DFT results

A (102) slab of TiV3O (P4/mmm) was studied in PBEsol, where its surface energy σ equals 2.90 J/m². In3AsTe3 (Cm) was studied in HSE06, where its theoretical energy band gap equals 0.45 eV. Sc2NbC3 (Immm) was studied in r2SCAN, where its E_f equals -0.62 eV per atom. Within r2SCAN, Pt5HgZn4 (P4/m) is found to have an average volume per atom of 14.9 Å³ per atom. bismuth iridate (Bi2Ir2O7) (Imma) was studied in r2SCAN, where its modulus of rigidity equals 86 GPa and its Young's modulus (Y) equals 225 GPa. Within phonons alone in r2SCAN, at 300 K, Sc4TiN5 (I4/m) (spin-orbit: if heavy) is found to have an intrinsic (phonon-limited) resistivity ρ at room temperature of 21.19 micro-ohm cm and an electron λ_mfp (300 K, r2SCAN, any SOC correction applied) of 10.1 nm. Within PBEsol, BaLaSe2 (R-3m) is found to have a bulk modulus B_0 of 57 GPa. Within r2SCAN, from the Fermi surface, GaAl4 (I4/m) is found to have an average plasma frequency ω_p of 11.44 eV. Lu3BiMo2O12 (P2/c) was studied in r2SCAN+U, where its average volume per atom equals 12.3 Å³ per atom. Ta3Os (P4/mmm) was studied in r2SCAN, where its average volume per atom equals 16.9 Å³ per atom. TiAg2C (I4/mmm) was studied in r2SCAN, where its E_f equals -0.38 eV per atom. Within HSE06, Na4Pd2TeSe2S (Cm) is found to have a theoretical energy band gap of 1.51 eV. Within HSE06+D3, GaSBr (Pmn21) is found to have a magnetization M of 0.00 μB per atom. Within HSE06, ThAl4C4 (I4/m) is found to have a theoretical energy band gap of 0.41 eV. Nb4VC5 (I4/m) was studied in r2SCAN, where its volumetric mass density equals 7.35 g/cc, its formation energy with respect to competing phases equals 52 meV atom⁻¹, its cohesive energy per atom equals 7.43 eV per atom and its Fermi-level density of states equals 0.38 per eV per atom. rhombohedral Lu6MoO12 (R-3) was studied in r2SCAN, where its volumetric mass density equals 9.11 g/cc, its formation energy with respect to competing phases equals 1 meV atom⁻¹ and its cohesive energy per atom equals 6.94 eV per atom. Within phonons alone in r2SCAN, at 300 K, Fe4Co4BeAl3Si4 (P-43m) (spin-orbit: if heavy) is found to have an intrinsic (phonon-limited) resistivity ρ at room temperature of 2.95 micro-ohm cm and an electron λ_mfp (300 K, r2SCAN, any SOC correction applied) of 87.3 nm. Within r2SCAN, Sr2La2PtZnPb2 (P-4m2) is found to have a volumetric mass density of 7.83 g/cc, a formation energy with respect to competing phases of 200 meV atom⁻¹, a cohesive energy per atom of 3.67 eV per atom and a Fermi-level density of states of 0.21 per eV per atom. Within r2SCANh, BaSrZr2S6 (Pmc21) is found to have a theoretical energy band gap of 2.02 eV. aluminum trifluoride (AlF3) (Im-3) was studied in r2SCAN, where its modulus of rigidity equals 71 GPa and its Young's modulus (Y) equals 148 GPa. In the lab, AlO(OH) (Pmn21) shows a shear modulus of 145.2 GPa (single crystal, Brillouin scattering). aluminum oxide hydroxide (AlO(OH)) (R3m) was studied in r2SCAN, where its modulus of rigidity equals 68 GPa and its Young's modulus (Y) equals 173 GPa. Within r2SCAN, a (001) slab of PtB5P7O26 (P2) is found to have a surface energy σ of 0.79 J/m². Within DD-RSH-CAM with spin-orbit coupling, LiCaCuSiS4 (P31) is found to have a theoretical energy band gap of 4.58 eV. Within PBEsol, TaPd4 (I4/m) is found to have an average volume per atom of 14.9 Å³ per atom. HfTi2Nb3 (C2/m) was studied in PBEsol, where its theoretical energy band gap equals 0.00 eV. Tl2Ga4Te9 (P4/m) was studied in r2SCAN, where its volumetric mass density equals 6.25 g/cc, its formation energy with respect to competing phases equals 25 meV atom⁻¹ and its cohesive energy per atom equals 2.75 eV per atom. Mg3MnO4 (Cmmm) was studied in r2SCAN+U, where its bulk modulus B_0 equals 165 GPa. Within r2SCAN+rVV10, the (210) surface of Cd3BeSe4 (P-43m) is found to have a surface energy σ of 0.74 J/m². Within r2SCAN with the coupling to phonons, TiV9W2Si4 (P-4m2) is found to have a Sommerfeld constant γ from r2SCAN of 76.87 mJ/(mol K²). Within r2SCAN, HfNb2C3 (P-3m1) is found to have a magnetization M of 0.00 μB per atom. Within r2SCAN, a (010) slab of La2TaNbO2N4 (Pmn21) is found to have an ionisation energy of 4.86 eV. Within r2SCAN, quasi-harmonic to first order, UB2 (P6/mmm) is found to have an α_V/3 at room temperature (r2SCAN) of 5.2 ppm/K, an average linear thermal expansion coefficient from 300 to 1000 K calculated with r2SCAN of 6.7 ppm/K, a mode-averaged Grüneisen parameter at room temperature calculated with the r²SCAN functional of 1.13 and a constant-volume thermal pressure coefficient at room temperature from the r2SCAN functional of 2.94 MPa/K.